Computed values

In the lab, RbF (Fm-3m) shows a static permittivity of 6.5 (NaCl structure, 300 K).
Task: estimate the DFT (PBEsol) result for rock-salt RbF in Fm-3m.
Answer: static εr 6.9

Task: estimate the DFT (r2SCAN) result for Cd7In3O2 in Cmmm.
Answer: heat of formation -0.23 eV atom⁻¹

Task: estimate the optB86b-vdW result for Ti5Nb4Al in P4/mmm.
Answer: N(E) within ~0.2 eV of EF 1.697 states/eV per atom

Task: estimate the vdW-DF-cx result for Ag3La2Pd in Pmm2.
Answer: cell volume per atom 23.2 Å³/atom

Q: What does SevenNet-0 (machine-learned potential) give for AuCl6CuK2 in I4/mmm?
A: The lowest zone-center optical phonon frequency (negative if imaginary) is -53.40 cm⁻¹.

Task: estimate the MS-PBEl result for Mn2PtTi in P4/mmm (up-up-down-down antiferromagnetic order) (remark: doubtful).
Answer: E − E(FM start) 153.3 meV per Mn atom

Task: estimate the SevenNet-l3i5 (machine-learned potential) result for AsIrNd in I41md (remark: without LO-TO splitting).
Answer: highest optical phonon frequency at Γ 205 cm⁻¹

Q: What does hybrid DFT (HSE06) give for Al5As3Bi3In in P3m1 (cell parameters taken from InAl5As3Sb3)?
A: The calculated band gap is 0.39 eV.

Task: estimate the SevenNet-l3i5 (machine-learned potential) result for B2CoPd in Pmc21.
Answer: lowest zone-center optical phonon frequency (negative if imaginary) 81.65 cm⁻¹

Task: estimate the hybrid DFT (HSE06) result for AgAlHfNi in F-43m.
Answer: calculated band gap 0.00 eV

Q: What does optB86b-vdW give for C3Ga2Zr5 in R-3m?
A: The N(E) within ~0.2 eV of EF is 0.314 states/eV per atom.

Task: estimate the PBEsol+SOC result for Ru2Al3 in I4/mmm (-0.5% biaxial strain in the (001) plane).
Answer: N(E) within ~0.2 eV of EF 0.280 states/eV per atom

Q: What does TASK give for Ag2Cl4Zn in Aem2?
A: The calculated band gap is 3.30 eV.

Measurements on MgSiO3 (R-3) find a volume of 8.75 Å³/atom (diffraction).
Task: estimate the DFT (r2SCAN) result for ilmenite-type magnesium metasilicate.
Answer: cell volume per atom 8.7 Å³/atom

Task: estimate the DFT (PBEsol) result for manganese(II) molybdate in P4/nbm (remark: not the ground state; doubtful: the gap is so narrow that the bands may be inverted).
Answer: hole effective mass (harmonic mean over directions) 0.676 m₀

Q: What does MGGAC give for CaZrN2 in P4/nmm?
A: The onset of the high-absorption region (α ≥ 10/μm) is 3.555 eV, the reflectivity R(λ = 589 nm) is 20.62 %, the refractive index at 589 nm is 2.663, the 589 nm extinction coefficient is 0.010, the refractive index at 193 nm is 2.199 and the 193 nm extinction coefficient is 1.337.

Experiment gives C7H4NiO2S7 (C2/c) at ambient pressure a volume of 15.38 Å³/atom (diffraction).
Q: What does MACE-MPA-0+D3(BJ) (machine-learned potential) give for C7H4NiO2S7 in C2/c (P = 1 GPa)?
A: The cell volume per atom is 15.0 Å³/atom.

Q: What does DFT (r2SCAN) give for Au12SbSn3 in Fmm2?
A: The N(E) within ~0.4 eV of EF is 0.256 states/eV per atom.

Q: What does MEAM (force field) give for MnCo in R-3m (remark: not the ground state)?
A: The cell volume per atom is 11.5 Å³/atom.

Q: What does DFT (PBEsol) give for Ir7Pd2 in P-62m?
A: The cell volume per atom is 14.3 Å³/atom.

Q: What does hybrid DFT (HSE06) give for AuI4Tl in C2/m (P = 1 GPa)?
A: The calculated band gap is 1.02 eV.

Q: What does SevenNet-0 (machine-learned potential) give for CGe3Si2 in Cm (remark: doubtful: it relaxed to a cell whose proportions differ from the given one's by over 8%; without LO-TO splitting)?
A: The highest optical phonon frequency at Γ is 669 cm⁻¹.

Q: What does DFT (r2SCAN) give for Ba2TlPCl2 in P-6m2?
A: The unit-cell edge length a is 4.498 angstrom, the lattice parameter c is 11.94 angstrom, the density ρ is 4.613 g/cm³, the average nearest-neighbor distance ⟨dNN⟩ is 3.214 angstrom, the d_min(Ba–first shell) is 3.161 angstrom and the longest Ba–neighbour distance in the first coordination sphere is 3.605 angstrom.

Task: estimate the rev-vdW-DF2 result for MoSe6SnZr in P3m1.
Answer: density ρ 6.069 g/cm³, average nearest-neighbor distance ⟨dNN⟩ 2.661 angstrom, unit-cell edge length a 3.673 angstrom, lattice parameter c 18.26 angstrom and average distance from the Mo site to its 6 nearest neighbors 2.609 angstrom

Task: estimate the hybrid DFT (HSE06) result for silver antimony ditelluride in Cmmm.
Answer: N(E) within ~0.2 eV of EF 0.242 states/eV per atom and avg. Fermi velocity vF 9.248 10⁵ m/s

Task: estimate the DFT (PBEsol) result for Cr6Fe7 in R-3m (biaxially strained by +2% in the (0001) plane) (remark: doubtful).
Answer: cell volume per atom 11.1 Å³/atom

Task: estimate the DFT (PBEsol) result for MnP-type iridium monosilicide (+3% [010] uniaxial strain).
Answer: N(E) within ~0.2 eV of EF 0.491 states/eV per atom, E_strain 3.683 meV per atom and uniaxial stress (tension positive) 2.330 GPa

Task: estimate the DFT (PBEsol) result for BaPbTa2S6 in P4/mmm.
Answer: incompressibility 101 GPa

Q: What does DFT (r2SCAN) give for HgS4Zn3 in P3m1 (biaxially strained by -1% in the (0001) plane)?
A: The effective mass of electrons is 0.17 m₀.

Q: What does PBE0-1/3 give for Se2TeZn3 in I-4m2 (+2% [100] uniaxial strain)?
A: The calculated lowest direct band-gap energy E_dir is 3.132 eV and the median of the optical transition energies is 7.175 eV.

Task: estimate the DFT (r2SCAN) result for GeIn4S3 in I4/mmm.
Answer: cell volume per atom 22.1 Å³/atom

Task: estimate the DFT (r2SCAN) result for Pb4SSe2Te in C2/m (biaxially strained by +0.75% in the (001) plane).
Answer: cell volume per atom 30.3 Å³/atom